First-principles data

1. Ba3SnO(110) (Pm-3m)/ZrB2(0001) (P6/mmm), fit 3: r²SCAN+rVV10 work per unit area to separate the interface into two free surfaces 1.99 J m-2, shortest interatomic distance across the interface 2.91 Å, Φ(Ba3SnO) − Φ(ZrB2) -4.45 eV
2. LaOF(101) (P4/nmm)/InSe(0001) (P6_3/mmc): r²SCAN+rVV10 work per unit area to separate the interface into two free surfaces 0.378 J m-2, shortest interatomic distance across the interface 3.38 Å, interfacial dipole 0.147 eV
3. TaWGaC (No. 186): DFT-r2SCAN formation energy per atom -0.24 eV per atom
4. ZrO2(001) (P4_2/nmc) deposited on CuGaS2(110) (I-42d), fit 2: r²SCAN+rVV10 with HSE06 band edges VBO (ZrO2 relative to CuGaS2) -3.03 eV, CBO (ZrO2 relative to CuGaS2) 0.478 eV
5. BeAl2O4 (Pnma): DFT-HSE06 calculated smallest direct gap 8.33 eV [lab value: band gap 9.0 eV (single crystal, 300 K, estimate from VUV reflection and luminescence excitation spectra)]
6. NaBr(100) (Fm-3m)/Cs2O(10-14) (R-3m), fit 2: r²SCAN+rVV10 work per unit area to separate the interface into two free surfaces 0.375 J m-2, shortest interatomic distance across the interface 2.35 Å, interfacial dipole 2.54 eV
7. La4Au2O9 (No. 114): DFT-r2SCAN modulus of rigidity (G) 46 GPa, Young modulus 120 GPa
8. CdCl2(0001) (R-3m)/TiS2(0001) (P-3m1), fit 2: r²SCAN+rVV10 work per unit area to separate the interface into two free surfaces 0.210 J m-2, shortest interatomic distance across the interface 3.34 Å, interfacial dipole -0.168 eV